Computed values

Ra2RhH4 (I4/mmm) by r2SCAN => ρ(300 K) 19.2 μΩ·cm
Ca(OH)Cl (P63mc) by r²SCAN+rVV10 => V/N 15.6 Å^3/atom
natrolite (Na2Al2Si3O10·2H2O) by r²SCAN, for one domain at 0 K => unsigned longitudinal piezoelectric modulus d in the c direction 0.4 pC/N
SbSeI (Pmn21) by r²SCAN+rVV10 => formation energy per atom -0.30 eV atom⁻¹; vs experimental value: SbSeI (Pnma): formation enthalpy -77.31 kJ/mol (powder, 298 K, electromotive force)